First-principles data

r2SCAN+D3 gives AlB2-type uranium diboride a heat of formation of -0.6 eV/atom. In the lab, UB2 (P6/mmm) shows a formation enthalpy of -161.6 kJ/mol (298 K).
rev-vdW-DF2 predicts that orthorhombic RbSb (P2_12_12_1) has a heat of formation of -0.5 eV/atom. In the lab, it shows a formation enthalpy of -100 kJ/mol (298.15 K, National Bureau of Standards selected value).
HSEsol predicts that monoclinic aluminum trichloride (C2/m) has a heat of formation of -1.7 eV/atom. In the lab, it shows a formation enthalpy of -704.3 kJ/mol, or -1.825 eV/atom (298.15 K, evaluated thermochemical table).
PBE gives chalcopyrite AgFeSe2 (I-42d) a heat of formation of -0.2 eV/atom.
HSE06, corrected for spin-orbit coupling gives hexagonal potassium nonahydridorhenate(VII) (P-62m) a heat of formation of -0.3 eV/atom.
r2SCAN predicts that CoGa3 (P42/mnm) has a heat of formation of -0.2 eV/atom. Measurements on it find a formation enthalpy of -0.305 eV per atom (give or take 0.023, by high-temperature direct synthesis calorimetry).
PBEsol gives orthorhombic SmBiW2O9 (Pnma) a heat of formation of -2.4 eV/atom.
vdW-DF3-opt2 predicts that cubic Cd4As2Br3 (Pa-3) has a heat of formation of -0.5 eV/atom.
PBE+D3 gives Sr(N3)2 (Fddd) a heat of formation of -0.2 eV/atom. Experimentally, Sr(N3)2 (Fddd) has a formation enthalpy of 0.013 eV/atom (298 K).
B3LYP gives monoclinic dipotassium trimolybdate (C2/c) a heat of formation of -2.2 eV/atom.
rVV10 gives tetragonal BaTiO3 (P4mm) a heat of formation of -3.4 eV/atom. Measurements on BaTiO3 (P4mm) find a formation enthalpy of -1660 kJ/mol, or -3.441 eV/atom (298 K, Barin's thermochemical tables).
vdW-DF2 gives monoclinic K4Ge(P2S6)2 (C2/c) a heat of formation of -0.7 eV/atom.
revPBE+D3 gives cubic Laves phase ZrZn2 a heat of formation of -0.3 eV/atom. Measurements on ZrZn2 (Fd-3m) find a formation enthalpy of -148 kJ/mol, or -0.512 eV/atom (298 K).
r2SCANh predicts that monoclinic strontium gallate (P2_1/c) has a heat of formation of -2.5 eV/atom.
BEEF-vdW, with its ensemble's spread gives Pt2B (P63/mmc) a heat of formation of -0.2 eV/atom.
LAK predicts that monoclinic Rb4Ge(P2S6)2 (C2/c) has a heat of formation of -0.8 eV/atom.
r2SCAN gives LiBa4Ta3O12 (P63mc) a heat of formation of -3.3 eV/atom.
BLYP predicts that BaSi2O5 (Pnma) has a heat of formation of -3.0 eV/atom. In the lab, it shows a formation enthalpy of -2553 kJ/mol, or -3.307 eV/atom (298 K, calorimetry).
r2SCAN+rVV10, corrected for spin-orbit coupling predicts that chalcopyrite LiInTe2 (I-42d) has a heat of formation of -0.7 eV/atom.
r2SCAN-L predicts that chalcopyrite zinc germanium diarsenide has a heat of formation of -0.2 eV/atom. In the lab, ZnGeAs2 (I-42d) shows a formation enthalpy of -73.2 kJ/mol.
r2SCANh gives calcite-type gallium orthoborate (R-3c) a heat of formation of -2.4 eV/atom.
HSE06+D3 predicts that Re2O7 (P212121) (remark: D3 may have made this false) has a heat of formation of -1.4 eV/atom. In the lab, it shows a formation enthalpy of -300 kcal/mol (298 K).
r2SCAN+D4 predicts that C15b ZrNi5 has a heat of formation of -0.3 eV/atom. In experiments on ZrNi5 (F-43m), the formation enthalpy is -0.3625 eV/atom (powder, calorimetry).
rVV10 predicts that dimorphite (tetraarsenic trisulfide) has a heat of formation of -0.1 eV/atom.